Simulation summary

formula & symmetry & functional & result & measured \\
\hline
SnYSi & Cmcm, #63 & PBEsol & smallest principal value of the phonon-limited resistivity tensor at 300 K 9.95 uOhm cm; ρ$_{max}$/ρ$_{min}$ over crystal directions 3.45; resistivity due to phonon scattering at 77 K, calculated with Ziman's formula 2.52 uOhm cm; phonon-limited (1/ρ)(dρ/dT) at T = 300 K 0.36 % per K; Drude relaxation time at 300 K 11.4 fs; plasma frequency (PBEsol) 5.27 eV & - \\
AlBe$_2$Th$_2$Si & Imm2, #44 & PBEsol & smallest principal value of the phonon-limited resistivity tensor at 300 K 33.05 uOhm cm; ρ$_{max}$/ρ$_{min}$ over crystal directions 1.62; resistivity due to phonon scattering at 77 K, calculated with Ziman's formula 6.29 uOhm cm; phonon-limited (1/ρ)(dρ/dT) at T = 300 K 0.386 % per K; Drude relaxation time at 300 K 9.6 fs; plasma frequency (PBEsol) 3.40 eV & - \\
MgIr2Al & Fm-3m & PBEsol & smallest principal value of the phonon-limited resistivity tensor at 300 K 2.23 uOhm cm; ρ$_{max}$/ρ$_{min}$ over crystal directions 1.00; resistivity due to phonon scattering at 77 K, calculated with Ziman's formula 0.36 uOhm cm; phonon-limited (1/ρ)(dρ/dT) at T = 300 K 0.369 % per K; Drude relaxation time at 300 K 42.5 fs; plasma frequency (PBEsol) 7.18 eV & - \\
Ir$_2$YGe$_2$ & I4/mmm, #139 & PBEsol & smallest principal value of the phonon-limited resistivity tensor at 300 K 15.50 uOhm cm; ρ$_{max}$/ρ$_{min}$ over crystal directions 2.63; 300 K nanowire resistivity for a square cross section 8 nm on a side 24.4 uOhm cm & - \\
Pt$_2$MgLi & P$\bar{6}$m2, #187 & PBEsol & smallest principal value of the phonon-limited resistivity tensor at 300 K 5.22 uOhm cm; ρ$_{max}$/ρ$_{min}$ over crystal directions 1.39; resistivity due to phonon scattering at 77 K, calculated with Ziman's formula 1.05 uOhm cm; phonon-limited (1/ρ)(dρ/dT) at T = 300 K 0.36 % per K; Drude relaxation time at 300 K 17.6 fs; plasma frequency (PBEsol) 6.95 eV & - \\
hafnium nitride (HfN) & P6$_3$/mmc, #194 & r2SCAN & smallest principal value of the phonon-limited resistivity tensor at 300 K 20.04 uOhm cm; ρ$_{max}$/ρ$_{min}$ over crystal directions 2.20; electrical resistivity due to phonon scattering at 77 K, calculated with Ziman's formula and the r2SCAN functional 3.47 uOhm cm; temperature coefficient of resistivity (TCR) due to electron-phonon scattering at 300 K, calculated with r2SCAN 0.437 % per K; Drude momentum relaxation time at T = 300 K calculated with r²SCAN 24.2 fs; Drude plasma frequency calculated with r2SCAN 2.53 eV & HfN (Fm-3m): plasma energy 8.09 eV (film, 295 K, Drude-Lorentz fit to published optical spectra) \\
Hg$_3$AuCaCs & P3m1, #156 & PBEsol & smallest principal value of the phonon-limited resistivity tensor at 300 K 30.43 uOhm cm; ρ$_{max}$/ρ$_{min}$ over crystal directions 5.04; resistivity due to phonon scattering at 77 K, calculated with Ziman's formula 9.80 uOhm cm; phonon-limited (1/ρ)(dρ/dT) at T = 300 K 0.34 % per K; Drude relaxation time at 300 K 7.7 fs; plasma frequency (PBEsol) 3.92 eV & - \\
WC-type molybdenum mononitride & - & PBEsol & smallest principal value of the phonon-limited resistivity tensor at 300 K 15.57 uOhm cm; ρ$_{max}$/ρ$_{min}$ over crystal directions 1.27; 300 K nanowire resistivity for a square cross section 8 nm on a side 19.8 uOhm cm & - \\